Calculated properties

InAl2Cl7 (C2) | hybrid DFT (HSE06) | calculated band gap: 5.02 eV
Mg14GeTe16 (Cmm2) | r2SCAN+rVV10 | calculated band gap: 1.04 eV
TiNiAu(111) surface (P4/nmm), non-spin-polarized | r2SCAN+rVV10 | work function: 4.20 eV
Ba2LaIn4B4N4 (R3m) | DFT (r2SCAN) | volume: 21.4 Å³ per atom
CASN (Cc) | hybrid DFT (HSE06) | calculated band gap: 4.74 eV [experiment: CaAlSiN3 (alloy, Cmc21): band gap = 5.0 eV]
CeBC (Cmcm) | DFT (r2SCAN) | net moment: 0.00 μB per atom
Mg21Ta10N30 (Cm) | DFT (PBEsol) | volume: 10.4 Å³ per atom
LaAsTe(210) surface (Pnma) | r2SCAN+rVV10 | surface energy: 0.84 J/m²